DFT results

formula; symmetry; case; theory; remark; result; experiment
Na2YAgI2Br4; P1; -; LDA; doubtful: the cell and its end members may not have kept one structure; mixing enthalpy with respect to R3 Na2YAgI6 and R3 Na2YAgBr6 -2.264 meV atom⁻¹; -
TiSnS2Se2; P-3m1; -; r2SCAN+D3(BJ); -; calculated min. direct gap 0.253 eV; -
ZrAgGa; Amm2; -; GGA-PBEsol; -; "Poisson's ratio from the Hill-averaged bulk and shear moduli 0.289; isotropic aggregate VP 4.953 km s⁻¹; transverse elastic wave velocity in the polycrystal 2.696 km s⁻¹; Debye temperature (elastic) 343.2 K"; -
Cs4TlBr5; I4; +0.5% (001) biaxial strain; r²SCAN; without LO-TO splitting; highest phonon wavenumber at q = 0 (without LO–TO splitting) 84 1/cm; -
BaZnCd3; I4mm; in the unit cell of BaZnIn3; r²SCAN; -; DOS near EF (about ±0.2 eV) 0.670 states/eV per atom; -
RuPb2; I4/mcm; at a pressure of 3 GPa; r2SCAN+SOC; -; volume 21 Å^3/atom; -
Li2CdSiTe4; I-42m; -; PET-OMAD-S+D3(BJ) (machine-learned potential); -; volume 28 Å^3/atom; -
K2Mg2AsP; P2_1/m; superlattice with 2/2 periodicity; PET-OMAD-S (machine-learned potential); -; "average lattice thermal conductivity at 300 K 2.505 W/m·K; mean phonon thermal conductivity κph at 300 K, excluding phonon-isotope scattering 2.529 W/m·K"; -
CdLaSn; P6_3/mmc; -; r2SCAN+SOC; -; volume 28 Å^3/atom; -
gamma′-trinickel aluminide; -; +3.6% (110) biaxial strain; r2SCAN+rVV10; -; "DOS near EF (about ±0.2 eV) 0.621 states/eV per atom; avg. Fermi velocity vF 2.933 10⁵ m/s; spin polarisation in the vicinity of the Fermi level -63.02 %; highest spin magnetic moment among all atomic sites 0.348 μB"; unstrained Ni3Al (cubic Cu3Au type (L1_2), Pm-3m): ordered moment = 0.075 μB (for Ni, magnetisation)
SrCuO2; Cmcm; shear strain of +2.4% between the [010] and [001] directions; PBEsol+DMFT; -; "maximum PM-phase persistent d-shell moment 0.794 μB; maximum equal-time d-shell moment 0.922 μB"; -
HfV2O4; Imma; -; r²SCAN; -; net magnetization 0.0 Bohr magnetons per atom; -
wolframite-type nickel(II) molybdate; -; -2% (010) biaxial strain; HSE; not the ground state; calculated band gap 3.0 eV; unstrained NiMoO4 (P2/c): band gap = 1.7 eV (polycrystal, 295 K, optical reflectance edge)
V2Pd8NiRu; C2/m; +1.6% uniaxial strain along [010]; r²SCAN; without LO-TO splitting; highest phonon wavenumber at q = 0 (without LO–TO splitting) 240 1/cm; -
Sc2Rh4ZnGa; P4/mmm; -; r²SCAN; -; calculated band gap 0.0 eV; -
AgAuHgSiSeTe3; P1; -; GGA-PBEsol; -; volume 29 Å^3/atom; -
L10 VPt; -; -; PET-OMat-S (machine-learned potential); without LO-TO splitting; highest phonon wavenumber at q = 0 (without LO–TO splitting) 215 1/cm; -
LiCu2P2; I4/mmm; -; r²SCAN; -; volume 14 Å^3/atom; volume = 14.43 Å³/atom (diffraction)
Mg3Y6Al2In; Immm; +3% shear strain between [010] and [001]; GGA-PBEsol; without LO-TO splitting; highest phonon wavenumber at q = 0 (without LO–TO splitting) 253 1/cm; -
β-trisilicon tetranitride; -; +1.5% (0001) biaxial strain; HSE; -; calculated min. direct gap 6.115 eV; unstrained Si3N4 (cubic spinel, Fd-3m): band gap = 4.8 eV (powder, soft X-ray absorption and emission spectroscopy)
HfTeS4; C2/m; -; SevenNet-l3i5+D3(BJ) (machine-learned potential); -; volume 22 Å^3/atom; -
ZrGeO4 (zirconium orthogermanate); Cmmm; under uniaxial strain of -2.25% in the [100] direction, other dimensions fixed; HSE; -; calculated band gap 3.3 eV; -
Mg4ZnO5; I4/m; +1% (100) biaxial strain; DD-PBE0; -; calculated min. direct gap 6.606 eV; -
Y3AsTe2; P-3m1; -0.75% biaxial strain in the (0001) plane; r²SCAN; -; volume 28 Å^3/atom; -
hexagonal diamond elemental silicon; -; shear strain of +4.5% between the [1-100] and [0001] directions; SCC-DFTB (tight binding); -; softest optical mode frequency at q = 0 (negative if unstable) 125.2 1/cm; -
MoW3Se12; R-3; -; GAM; -; mixing enthalpy with respect to Im-3 WSe3 and Im-3 MoSe3 0.703 meV atom⁻¹; -
HfRuAl2; F-43m; -; LDA; -; softest optical mode frequency at q = 0 (negative if unstable) 153.8 1/cm; -
HfW3B4; Pmm2; -; optB88-vdW; doubtful: it includes the strain energy of another functional's geometry; formation energy -0.5 eV/atom; -
LaLuPS; R3m; -; r²SCAN; -; "phonon contribution to the basal-plane electrical resistivity at 300 K 16.92 micro-ohm cm; phonon-limited resistivity along the c axis at 300 K 16.59 micro-ohm cm; electron-phonon coupling parameter 0.281; mean free path of electrons at 300 K 10.55 nm"; -
Ti3Cu2; I4/mmm; -; HSE; -; "DOS near EF (about ±0.2 eV) 0.719 states/eV per atom; G_VRH 50.85 GPa; Young's modulus E in the Hill approximation 135.2 GPa; C11 187.9 GPa; C12 103.3 GPa; C13 116.7 GPa"; -
AlGa2P2Sb; Cm; -; r²SCAN; -; formation energy -0.4 eV/atom; -
In4AsSb3; Amm2; -; r²SCAN; -; formation energy -0.3 eV/atom; -